{"compound": "Sn2TeSe4S2", "space_group": "C2", "method": "MS0", "remark": "doubtful: it includes the strain energy of another functional's geometry", "energy of formation [eV per atom]": -0.22}
{"compound": "Si4C3Ge", "space_group": "P-43m", "system": "+1% biaxial strain in the (001) plane, other dimensions held", "method": "GGA-PBEsol", "calculated band gap [eV]": 0.00}
{"compound": "indium bismuth selenide In2Bi2Se5", "space_group": "P-3m1", "system": "-4.5% equibiaxial strain in (0001), other strain components zero", "method": "r2SCAN+D3(BJ)", "remark": "without LO-TO splitting", "top optical phonon [cm⁻¹]": 195}
{"compound": "barium zinc oxysulfide", "space_group": "P63mc", "method": "GGA-PBEsol", "volume [Å³ per atom]": 20.8, "lab value": "BaZnOS (Cmcm): volume = 19.47 Å³/atom (240 K, diffraction)"}
{"compound": "zinc-blende AlP", "space_group": "F-43m", "method": "r2SCANh", "volume [Å³ per atom]": 20.4}
{"compound": "Rh2Zr2AsP", "space_group": "P-4m2", "method": "RPA@r2SCAN", "energy of mixing from ZrRhAs and ZrRhP in the F-43m structure [meV/atom]": 5.434}
{"compound": "potassium sodium copper bromide KNaCu2Br4", "space_group": "I222", "method": "GGA-PBEsol", "static permittivity": 7.2}
{"compound": "intermetallic Ta5Cu", "space_group": "P2/m", "method": "r²SCAN", "lattice constant a [Å]": 4.477, "lattice constant b [Å]": 4.477, "lattice constant c [Å]": 5.585, "density [g/cm³]": 15.67, "mean distance to the nearest neighbour [Å]": 2.780, "mean distance from Cu to its 8 nearest neighbours [Å]": 2.784}
{"compound": "HfZr3Au8", "space_group": "Immm", "method": "HSE", "density of states within about 0.4 eV of the Fermi level [states/eV per atom]": 0.358}
{"compound": "gallium aluminum nitride Ga4AlN5", "space_group": "R3m", "method": "LDA", "calculated smallest direct gap [eV]": 2.093, "lab value": "Al0.2Ga0.8N (alloy, wurtzite, P63mc): band gap = 3.88 eV (film, 295 K, optical transmission)"}
{"compound": "wurtzite AlAs", "space_group": "P63mc", "system": "+2.4% uniaxial strain along [0001]", "method": "RS-DDH", "calculated smallest direct gap [eV]": 2.400, "lab value": "unstrained AlAs (zinc blende, F-43m): smallest direct gap = 3.03 eV (300 K)"}
{"compound": "AgMgAsO4", "space_group": "Cmcm", "method": "r²SCAN", "lowest optical phonon at the zone centre (negative if imaginary) [cm⁻¹]": 53.43}
{"compound": "zinc cadmium gallium oxide ZnCdGa4O8", "space_group": "F-43m", "method": "PBEsol+D3(BJ)", "remark": "doubtful: it includes the strain energy of another functional's geometry", "energy of formation [eV per atom]": -1.82}
{"compound": "CsRb3Fe2O4", "space_group": "Amm2", "method": "HSE", "energy of formation [eV per atom]": -1.22}
{"compound": "GaRbBr2Cl", "space_group": "P-1", "method": "r²SCAN", "mean distance from Br to its nearest neighbour [Å]": 2.393}
{"compound": "Cs2SeF2Cl4", "space_group": "I4/mmm", "system": "+1.5% [110] uniaxial strain", "method": "r²SCAN", "volume [Å³ per atom]": 29.3}
{"compound": "intermetallic ScAgZn2", "space_group": "F-43m", "method": "HSE", "volume [Å³ per atom]": 17.0}
{"compound": "rock-salt zirconium nitride", "system": "-1.5% isotropic strain within the (111) plane", "method": "r2SCAN+D3(BJ)", "volume [Å³ per atom]": 11.7, "lab value": "unstrained ZrN (Fm-3m): volume = 11.99 Å³/atom (diffraction)"}
{"compound": "Zr5MoC2N4", "space_group": "P-6m2", "method": "OFR2", "calculated band gap [eV]": 0.00}
{"compound": "barium manganese antimonide BaMnSb", "space_group": "P4/nmm", "method": "r²SCAN", "remark": "not the ground state; without LO-TO splitting", "top optical phonon [cm⁻¹]": 159}
{"compound": "rubidium calcium tantalum oxide RbCa2TaO5", "space_group": "Immm", "method": "GGA-PBEsol", "volume [Å³ per atom]": 14.4}
{"compound": "B2 cobalt aluminide", "system": "shear strain of +3% between the [001] and [110] directions", "method": "GGA-PBEsol", "density of states within about 0.2 eV of the Fermi level [states/eV per atom]": 0.480, "mean Fermi velocity [10⁵ m/s]": 3.060, "energy relative to the unstrained cell [meV/atom]": 4.891, "shear stress [GPa]": 4.647}
{"compound": "lead zirconium niobium oxide Pb2ZrNbO6", "space_group": "R3m", "method": "SOGGA", "volume [Å³ per atom]": 13.7}
{"compound": "intermetallic Cr3Co4Zn", "space_group": "R-3m", "method": "GAM", "density of states within about 0.2 eV of the Fermi level [states/eV per atom]": 1.204, "spin polarisation near the Fermi level [%]": 61.17, "largest spin moment on one atom [μB]": 1.440}